First-principles data

Calculations on a free-standing 2D crystal of Se8 V1 W1 Zr2 (isotropic in-plane strain of +1.2%) with DFT-PBE (remark: not the ground state; doubtful) yield a magnetic moment of 0.16 μB per atom. Calculations on C3 Cr1 Mo1 Ta1 (P3m1) (+1% equibiaxial strain in (0001)) with DFT-PBE yield a magnetic moment of 0.28 μB per atom. Calculations on Co1 Cu2 Ni1 (Pmm2) with DFT-r2SCAN yield a magnetic moment of 0.59 μB per atom. With DFT (LDA), we obtain for Co1 Ni2 Pd1 (R3m) a magnetic moment of 0.79 μB per atom. With DFT (LDA), we obtain for Co1 Pd1 (R-3m) a magnetic moment of 1.08 μB per atom. In the lab, Co1 Pd1 (Fm-3m) shows a saturation moment per atom of 1.16 μB (extrapolated to 0 K and infinite field, magnetic induction). With PBE+U, we obtain for Co2 F3 Li1 O1 (R3m) a magnetic moment of 0.00 μB per atom. With revPBE, we obtain for L10 NiPt (P4/mmm) a magnetic moment of 0.51 μB per atom. Measurements on NiPt (disordered, Fm-3m) find a saturation moment per atom of 0.25 μB (disordered, vibrating sample magnetometer). Calculations on LiFePO4 (Pnma) with PBE0 (remark: not the ground state) yield a magnetic moment of 0.57 μB per atom. Measurements on it find a saturation moment per atom of 0.6286 μB (orthorhombic olivine, single crystal, in a saturating field, 5 K, pulsed-field magnetization). With optB88-vdW, we obtain for CaPdCoAs2 (P-4m2) a magnetic moment of 0.00 μB per atom. With revPBE, we obtain for Ir1 Ru1 (Pm-3m) a magnetic moment of 0.69 μB per atom. Calculations on Au1 O7 Ru1 V2 (C2) with DFT-r2SCAN yield a magnetic moment of 0.09 μB per atom. Calculations on La2FeAlO6 (R-3) with DFT-PBE yield a magnetic moment of 0.50 μB per atom.